Q: What does HSE06 hybrid DFT give for orthorhombic AuYOS in Cmme, #67 (under biaxial strain of +1% in the (001) plane) (remark: doubtful)?
A: The hole eff. mass (directional harmonic avg.) is 0.370 m0.

Task: estimate the DFT (PBEsol) result for rhombohedral ZrMnY2S6 in R3, #146 (parallel spins).
Answer: net spin moment 0.50 Bohr magnetons per atom

In the lab, unstrained HfGeO4 (I41/a) shows a volume of 10.34 Å³/atom (diffraction).
Task: estimate the LAK result for HfGeO4 in Cmmm (-3.6% biaxial strain in the (100) plane).
Answer: average volume per atom 10.5 Å3/atom

Task: estimate the r2SCAN meta-GGA result for orthorhombic CdPb2S2Se in Imm2, #44.
Answer: calculated lowest direct bandgap 1.429 eV

Task: estimate the MS-PBEl result for tetragonal PdTa in P4/nmm, #129 (ε_[100] = +1%, uniaxial).
Answer: average volume per atom 16.3 Å3/atom

Task: estimate the r2SCAN meta-GGA result for cristobalite-like germanium diselenide in I-42d, #122.
Answer: C33 37.06 GPa, C44 22.17 GPa, VRH Poisson's ratio 0.230, polycrystalline longitudinal sound velocity 2.856 km/s, transverse elastic wave velocity in the polycrystal 1.691 km/s and Debye temperature Θ_D from the average sound velocity 183.3 K

Experimentally, Cd0.6Zn0.4Te (alloy, F-43m) has a band gap of 1.84 eV (film, 4.5 K, exciton photoluminescence plus binding energy).
Q: What does DFT (PBEsol) give for monoclinic ordered Cd0.6Zn0.4Te in Cm, #8 (under biaxial strain of +0.8% in the (100) plane)?
A: The calculated band gap E_g is 0.80 eV.

Q: What does WC give for monoclinic InB3P4 in Cm, #8?
A: The density of states N(E) averaged over approximately E_F ± 0.2 eV is 0.199 states/eV per atom.

Q: What does DFT (PBEsol) give for orthorhombic InRuCa in Pnma, #62?
A: The bulk modulus B is 78 GPa.

Q: What does MACE-MPA-0 (machine-learned potential) give for Ba2NbMoO6 in Fm-3m (remark: not the ground state)?
A: The polycrystalline longitudinal sound velocity is 6.094 km/s, the transverse elastic wave velocity in the polycrystal is 3.303 km/s and the Debye temperature Θ_D from the average sound velocity is 449.4 K.

Task: estimate the PET-OMat-S (machine-learned potential) result for cubic ordered Al0.75In0.25N in Pm-3m, #221.
Answer: average volume per atom 9.8 Å3/atom

Task: estimate the DFT (PBEsol) result for tetragonal ordered W0.75Mo0.25O3 in I4mm, #107.
Answer: average volume per atom 13.9 Å3/atom

Q: What does DFT (PBEsol) give for orthorhombic PtTaSi in Pnma, #62 (under biaxial strain of +1.5% in the (001) plane)?
A: The average volume per atom is 15.2 Å3/atom.

Task: estimate the HSEsol result for trigonal Ge2CdBr6 in P-31m, #162.
Answer: calculated band gap E_g 3.24 eV

Q: What does DFT (PBEsol) give for rhombohedral ordered Cd0.5Hg0.5Se in R3m, #160?
A: The C44 is 12.80 GPa, the VRH Poisson's ratio is 0.371, the polycrystalline longitudinal sound velocity is 3.235 km/s, the transverse elastic wave velocity in the polycrystal is 1.467 km/s and the Debye temperature Θ_D from the average sound velocity is 160.9 K.

Q: What does DFT (PBEsol) give for monoclinic Zn6Cd2Mg in C2/m, #12?
A: The average volume per atom is 16.7 Å3/atom.